First-principles data

Task: estimate the DFT-PBEsol result for delta′-Ti2N.
Answer: volume 12.3 Å³ per atom
Experiment gives it a volume of 12.58 Å³/atom (diffraction).

Q: What does PET-OMat-S (machine-learned potential) give for trigonal In3AlGa2N6 in P31m?
A: The volume is 13.7 Å³ per atom.

Task: estimate the PBE+D3(BJ) result for monoclinic HfVS4 in P2/m.
Answer: volume 18.9 Å³ per atom

Q: What does CHGNet 0.3.0 (machine-learned potential) give for trigonal ordered Sn1.5Ge0.5C in P3m1 (remark: doubtful: it relaxed to a cell whose proportions differ from the given one's by over 8%)?
A: The volume is 19.9 Å³ per atom.

Task: estimate the DFT-PBEsol result for monoclinic GaAlO3 in Cc.
Answer: volume 13.9 Å³ per atom

Q: What does DFT-PBE give for β-FeB in Pnma?
A: The volume is 8.0 Å³ per atom.
In experiments on it, the volume is 8.23 Å³/atom (300 K, diffraction).

Task: estimate the PET-OMat-S (machine-learned potential) result for SnGeS4 in I-4.
Answer: volume 28.1 Å³ per atom

Task: estimate the DFT-PBEsol result for chalcopyrite ZnGeP2.
Answer: volume 19.8 Å³ per atom
Measurements on it find a volume of 20.05 Å³/atom (diffraction).

Q: What does PET-OMat-S (machine-learned potential) give for tetragonal Al3P2As in I-4m2?
A: The volume is 21.7 Å³ per atom.

Q: What does GFN1-xTB (tight binding) give for monoclinic ordered Bi4Te0.5Se2.5 in P2/m?
A: The volume is 28.1 Å³ per atom.

Q: What does DFT-PBE give for trigonal ordered CuGa0.5Al0.5O2 in P-3m1?
A: The volume is 10.8 Å³ per atom.

Task: estimate the DFT-PBEsol result for rhombohedral ordered Hf2.5Zr0.5N4 in R-3m.
Answer: volume 13.0 Å³ per atom

Task: estimate the DFT-PBE result for triclinic Al5InP3As3 in P1.
Answer: volume 23.0 Å³ per atom

Q: What does PET-OMAD-S (machine-learned potential) give for trigonal ordered Ga0.5Al0.5P0.5Sb0.5 in P3m1?
A: The volume is 24.4 Å³ per atom.

Q: What does DFT-PBEsol give for orthorhombic AlBN2 in Pmc21?
A: The volume is 8.0 Å³ per atom.

Task: estimate the DFT-PBE result for PdPtGe2 in Pmn21.
Answer: volume 16.8 Å³ per atom